With DFT (r2SCAN), we obtain for SrMg2Se3 in Cmc21 a static permittivity of 7.8.
With HSE06+D3, we obtain for monoclinic NbO2Br (niobium dioxide bromide) in P2_1/m, monoclinic a calculated least direct gap of 2.87 eV, a density of 5.06 g/cm³ and an energy above competing phases of -17 meV/atom.
With DFT (r2SCAN), we obtain for tetragonal Al2Hg2Sr in I4/mmm, tetragonal a net moment of 0.00 μB per atom.
With DFT-PBEsol, we obtain for cubic Ti3Te in Pm-3n, cubic a net moment of 0.00 μB per atom.
With DFT (r2SCAN), we obtain for trigonal Ni2CeBaP2 in P-3m1, trigonal a density of 6.42 g/cm³, an energy above competing phases of 53 meV/atom, a cohesive energy of 4.77 eV/atom and a states at Fermi level of 0.47 per eV per atom.
With vdW-DF3-opt2, we obtain for tetragonal Na2Rb in P4/nmm, tetragonal a volume of 52.5 Å³ per atom.
With DFT (r2SCAN), we obtain for CaAuH in P4/nmm a calculated band gap of 0.73 eV.
Calculations on NaF in P42/m with r²SCAN+rVV10 yield a net moment of 0.00 μB per atom.
With r²SCAN+rVV10, we obtain for orthorhombic Sn4AgRb3 in Pmmn, orthorhombic (remark: or more) a hole mass in the heaviest direction of 50 mₑ.
Calculations on KCuTiTe3 in C2221 with DFT (r2SCAN) yield an energy of formation of -0.78 eV per atom.
With DFT (r2SCAN), we obtain for inverse perovskite AlSc3C a density of 3.16 g/cm³, an energy above competing phases of -146 meV/atom and a states at Fermi level of 0.09 per eV per atom.
Calculations on BaSn3 in P63/mmc with DFT (r2SCAN) yield a density of 6.34 g/cm³, an energy above competing phases of 29 meV/atom, a cohesive energy of 3.45 eV/atom and a states at Fermi level of 0.40 per eV per atom.
Calculations on cubic FeBa2IO6 in Fm-3m, cubic with DFT (r2SCAN) yield a density of 6.52 g/cm³, an energy above competing phases of 146 meV/atom and a cohesive energy of 4.53 eV/atom.
Calculations on L12 Ir3Ta with phonons alone in r²SCAN, at 300 K yield a mean free path of electrons at 300 K in r2SCAN of 21.5 nm.
With r²SCAN+rVV10, we obtain for tetragonal Al2CaTe4 in P4/nbm, tetragonal a Fröhlich coupling α of the electrons of 0.76, a binding of the electrons' large polaron of 19.1 meV, a Fröhlich coupling α of the holes of 1.05, a binding of the holes' large polaron of 26.8 meV, a mean energy of the longitudinal polar phonons of 25 meV and a static permittivity behind the polarons of 12.4.
Calculations on orthorhombic Tc2BaAs2 in Amm2, orthorhombic with r²SCAN+rVV10 (remark: the magnetic order is undecided) yield a largest atomic moment of 0.45 μB, a magnetisation of 0.00 T, a size of the spin polarisation at Fermi level of 0.0 % and a lead of parallel spins over the best other order of -1.4 meV per magnetic atom.
Calculations on Zr3N2I4 in P3m1 with r²SCAN+rVV10 yield a density of 6.17 g/cm³, an energy above competing phases of 54 meV/atom, a cohesive energy of 5.15 eV/atom and a states at Fermi level of 0.12 per eV per atom.
With r²SCAN+rVV10, we obtain for RhOCl in Pmmn a volume of 16.1 Å³ per atom.
Calculations on tetragonal SnBa2BrF5 in P4mm, tetragonal with the Bethe-Salpeter equation (on r²SCAN's bands) yield a binding energy of the lowest singlet exciton by the Bethe-Salpeter equation of 1.336 eV, a height of the first bright exciton above the lowest singlet of 0.000 meV, a total oscillator strength of the first bright exciton of 7.87 per nm³, a best-polarised oscillator strength of the first bright exciton of 11.8 per nm³ and a height of the lowest singlet exciton above the lowest triplet of 995.0 meV.
Calculations on rhombohedral Sr2NI (strontium nitride iodide) in R-3m, rhombohedral with r²SCAN+rVV10 yield a net moment of 0.00 μB per atom.
With r²SCAN+rVV10, we obtain for CsMgCl3 in P63/mmc a highest vibration at Γ, without the longitudinal shift of 389 cm⁻¹, a strongest Raman line between 120 and 400 cm⁻¹ of 257 cm⁻¹, a scattering efficiency of the strongest Raman line between 120 and 400 cm⁻¹ of 49.8 10⁻⁹ per cm and steradian, a scattering efficiency of all the Raman lines between 120 and 400 cm⁻¹, longitudinal ones aside of 78.2 10⁻⁹ per cm and steradian and a share of the strongest Raman line between 120 and 400 cm⁻¹ in the spectrum's area of 55 %.
Calculations on cubic BeIrSi in F-43m, cubic with DFT-PBEsol yield a volume of 13.8 Å³ per atom.
With phonons alone in PBEsol, at 300 K, we obtain for hexagonal SnCuLu in P6_3mc, hexagonal a mean free path of electrons at 300 K of 29.3 nm.
Calculations on monoclinic AsSeCl in P2_1/c, monoclinic with HSE06+D3 yield an energy of formation of -0.41 eV per atom.
Calculations on Ni3ZnC in Pm-3m with DFT (r2SCAN) yield a calculated band gap of 0.00 eV.
Calculations on tetragonal NaSiBO4 in I-4, tetragonal (temperature: 300) with self-consistent phonons (a learned potential corrected by r²SCAN, on DFT's structure as the potential relaxed it when warm) yield a lowest static frequency in the superlattice at 300 K by SCPH in a potential corrected to r2SCAN of 56 cm⁻¹, a static frequency of the softest mode that doubles the cell at 300 K by SCPH in a potential corrected to r2SCAN of 56 cm⁻¹, a static frequency of the lowest optical mode at Γ at 300 K by SCPH in a potential corrected to r2SCAN of 152 cm⁻¹, a static frequency of the lowest optical mode at Γ, if it's polar, at 300 K by SCPH in a potential corrected to r2SCAN of 152 cm⁻¹, an anharmonicity σ at 300 K by SCPH in a potential corrected to r2SCAN of 0.21 and a volume at 300 K by SCPH in a potential corrected to r2SCAN of 10.86 Å³ per atom. Experiment gives NaSiBO4 (P63) a volume of 10.25 Å³/atom (diffraction).
With DFT (r2SCAN), we obtain for orthorhombic NiTiGe in Pnma, orthorhombic a calculated band gap of 0.00 eV.
With r²SCAN, of the electrons alone, at long wavelengths, we obtain for rhombohedral PbHfO3 (lead hafnate) in R3m, rhombohedral a refractive index of 2.305 and a birefringence of 0.037.
With DFT (r2SCAN), we obtain for CuTiTe2 in P3m1 a root-mean-square Fermi velocity of 1.47 10⁵ m/s and a ratio of the middle to the lowest plasma frequency of 1.7.
With DFT (r2SCAN), we obtain for trigonal MgScLiSb2 in P3m1, trigonal a volume of 24.6 Å³ per atom.
With r²SCAN+rVV10, from the Fermi surface, we obtain for NiAlSi2 in P3m1 a mean plasma frequency of 4.19 eV.
With a learned potential, which relaxed it where DFT didn't, we obtain for TaNbRhH2 in P4/nmm a volume, as a learned potential alone relaxes it of 10.75 Å³ per atom, a formation energy, as a learned potential alone relaxes it of -0.313 eV per atom and an energy above rivals, as a learned potential alone relaxes it of 38 meV per atom.